Within HSE06@PBE, AlGa$_3$P$_2$As$_2$ [Pm, No. 6] (+1.6% equibiaxial strain in (001), other strain components zero) is found to have a calculated bandgap energy of 1.65 eV.
Na2Au2TeSe [P4mm] (at 1 GPa) was studied in PBEsol0 (remark: doubtful: the k-mesh, or the interpolation on it, may be too coarse), where its calculated bandgap energy equals 0.69 eV.
Within r2SCANh, ditantalum pentoxide (Ta$_2$O$_5$) [I4/mmm, No. 139] is found to have a calculated bandgap energy of 2.86 eV. In the lab, Ta2O5 (phase not stated) shows a band gap of 4.0 eV.
Within DFT (PBEsol), RuTaSb [F$\bar{4}$3m, No. 216] is found to have a calculated bandgap energy of 0.63 eV.
Pb4Se3S [Pm-3m] was studied in DFT (PBE), where its calculated bandgap energy equals 0.32 eV.
A 2D sheet of Mn$_2$P$_2$S$_3$Te$_3$ was studied in DFT (PBE), where its calculated bandgap energy equals 0.00 eV.
ordered In$_{0.5}$Ga$_{0.5}$Se [R3m, No. 160] was studied in PBEsol+D3(BJ), where its calculated bandgap energy equals 0.26 eV.
Within DFT (PBE), TaZrC$_2$ [P4/mmm, No. 123] (shear strain of +6.75% between the [001] and [110] directions) is found to have a calculated bandgap energy of 0.00 eV.
antifluorite dimagnesium stannide was studied in PBE0 (remark: doubtful: the run may have ended in a false, metastable or unconverged electronic or spin state), where its calculated bandgap energy equals 0.00 eV. As measured, Mg2Sn (Fm-3m) has a band gap of 0.21 eV (antifluorite, 298 K).
GeHf$_2$N$_4$ [P2$_1$/m, No. 11] was studied in HSE06 hybrid DFT, where its calculated bandgap energy equals 2.52 eV.
Within r2SCAN meta-GGA, zinc monosulfide (ZnS) [P3m1, No. 156] is found to have a calculated bandgap energy of 2.72 eV. As measured, ZnS (β, zincblende, F-43m) has a band gap of 3.84 eV.
CuSn3O4 [P4/mmm] (on the lattice of CdSn3O4) was studied in DFT (PBEsol), where its calculated bandgap energy equals 0.00 eV.
Within DFT (PBE), VN [P63mc] (on the lattice of MoN) is found to have a calculated bandgap energy of 0.00 eV. As measured, unstrained VN (NaCl type, Fm-3m) has a band gap of 0 eV (a metal, no gap).
sodium metatantalate (NaTaO$_3$) [P4/mbm, No. 127] (P = 8 GPa) was studied in DFT (PBE), where its calculated bandgap energy equals 2.57 eV. When NaTaO3 (orthorhombic, Pnma) at ambient pressure is measured, the band gap is 4.1 eV (direct).
MgScSe2I [P2/m] (on the lattice of MgAlSe2I) was studied in PW91, where its calculated bandgap energy equals 1.03 eV.
Within HSE06@PBE, HfSi$_4$C$_5$ [P3m1, No. 156] is found to have a calculated bandgap energy of 1.88 eV.
Within HSE06 hybrid DFT, lead zirconate titanate 50/50 (Pb$_2$ZrTiO$_6$) [P4/mmm, No. 123] (P = 2.5 GPa) is found to have a calculated bandgap energy of 2.88 eV.
Within HSE06@PBE, AlBN2 [P-4m2] (+2% biaxial strain in the (100) plane, other dimensions held) is found to have a calculated bandgap energy of 4.35 eV.
Within HSE06@PBE, SnGeSeTe [Pmn2$_1$, No. 31] is found to have a calculated bandgap energy of 0.63 eV.
Within HSE06 hybrid DFT, niobium(IV) oxide (NbO$_2$) [I4$_1$/amd, No. 141] is found to have a calculated bandgap energy of 0.00 eV. In the lab, NbO2 (I41/a) shows a band gap of 0.88 eV.
Within mBJ, BaNCTeCl [P2$_1$/m, No. 11] is found to have a calculated bandgap energy of 3.32 eV.
Within HSE06@PBE, SnGe$_2$Si$_3$N$_8$ [Pm, No. 6] (under biaxial strain of -2.4% in the (010) plane) is found to have a calculated bandgap energy of 3.87 eV.
Within PBE0, rock salt lanthanum monophosphide (remark: doubtful: the step to a band edge, which was taken from another method's bands, may not hold here) is found to have a calculated bandgap energy of 0.78 eV.
Within HSE06@PBE, Pb$_2$K$_2$Si$_2$O$_7$ [P$\bar{3}$, No. 147] is found to have a calculated bandgap energy of 4.31 eV.
Within vdW-DF2, CuLiS$_2$ [Pnnm, No. 58] (under biaxial strain of -3% in the (010) plane) is found to have a calculated bandgap energy of 0.51 eV.
Sr$_6$SiGeO$_2$ [Imm2, No. 44] was studied in HSE06@PBE, where its calculated bandgap energy equals 0.64 eV.
Within DFT-LDA, hexagonal boron nitride (under biaxial strain of +2.4% in the (0001) plane) is found to have a calculated bandgap energy of 3.18 eV. In the lab, unstrained BN (hexagonal layered, P63/mmc) shows a band gap of 6.08 eV (two-photon excitation spectroscopy).
NiAs-type CuSn (+0.5% [0001] uniaxial strain) was studied in LAK, where its calculated bandgap energy equals 0.00 eV.
HfMgSi$_2$O$_7$ [C2, No. 5] (+3% [010] uniaxial strain) was studied in LAK, where its calculated bandgap energy equals 5.27 eV.
tetragonal barium metatitanate [P4mm, No. 99] was studied in SCAN, where its calculated bandgap energy equals 2.25 eV. Measurements on it find a band gap of 3.3 eV (tetragonal).
Within DFT-LDA, RuCoNiSi6 [Imm2] (at 16 GPa) is found to have a calculated bandgap energy of 0.00 eV.
MgAg2GeTe4 [I-4] was studied in DFT-LDA (remark: doubtful: the gap is so narrow that the bands may be crossed or inverted), where its calculated bandgap energy equals 0.14 eV.